Computed values

HfSnS4 [P-3m1], P_S center (next to 3 Hf), 1 in every 16 substituted
functional: PBE0
calculated widest gap near the Fermi level: 0.921 eV
calculated gap between filled and empty levels: 0.000 eV

CuAlCl4 [P-42c]
functional: PBE0
calculated widest gap near the Fermi level: 5.247 eV
calculated gap between filled and empty levels: 5.247 eV
observed: optical gap = 4.3 eV (powder, diffuse reflectance edge)

wurtzite SiGe [P63mc], As_Ge center, 5.56% As-doped
functional: WC
calculated widest gap near the Fermi level: 0.254 eV
calculated gap between filled and empty levels: 0.000 eV
observed: Si0.5Ge0.5 (alloy, amorphous): optical gap = 1.45 eV (film, hydrogenated a-Si,Ge:H, about 50 at.% Ge, glow discharge, Tauc plot)

WMoSe4 [P-6m2]
functional: HSEsol
calculated widest gap near the Fermi level: 1.367 eV
calculated gap between filled and empty levels: 1.367 eV
observed: Mo0.5W0.5Se2 (monolayer, P63/mmc): optical gap = 1.57 eV (monolayer, 300 K, photoluminescence)

WMoSeTe3 [P3m1]
functional: HSE06@PBE
calculated widest gap near the Fermi level: 1.092 eV
calculated gap between filled and empty levels: 1.092 eV

ScCu2AlO4 [P-3m1], neutral Sc vacancy, 32-atom cell
functional: PBE+U+D3(BJ)-ATM
calculated widest gap near the Fermi level: 1.772 eV
calculated gap between filled and empty levels: 0.000 eV

hexagonal GaS, Se_S center, 1 in every 16 substituted
functional: PBE0@PBE
calculated widest gap near the Fermi level: 2.944 eV
calculated gap between filled and empty levels: 2.944 eV
observed: undoped GaS (hexagonal, P63/mmc): band gap = 2.59 eV (indirect)

In2GaAl3Sb6 [Cm], Te_Sb center (site 3 of 6), 8.33% Te-doped
functional: mBJ
calculated widest gap near the Fermi level: 0.895 eV
calculated gap between filled and empty levels: 0.000 eV

orthorhombic LaScO3, neutral V_Sc center, 40 atoms/cell
functional: DFT-PBEsol
calculated widest gap near the Fermi level: 3.883 eV
calculated gap between filled and empty levels: 0.000 eV
observed: undoped LaScO3 (Pnma): band gap = 6.0 eV (onset of optical conductivity)

InGaAl2O6 [R3], neutral Li_i center, 40 atoms/cell
functional: BLYP
calculated widest gap near the Fermi level: 3.096 eV
calculated gap between filled and empty levels: 0.000 eV

AlPS4 [P222]
functional: PBE+D3
calculated widest gap near the Fermi level: 2.505 eV
calculated gap between filled and empty levels: 2.505 eV

Ge3Si3N8 [R3], neutral V_N center (next to 3 Ge), 28 atoms/cell
functional: DFT-PBEsol
calculated widest gap near the Fermi level: 1.555 eV
calculated gap between filled and empty levels: 0.000 eV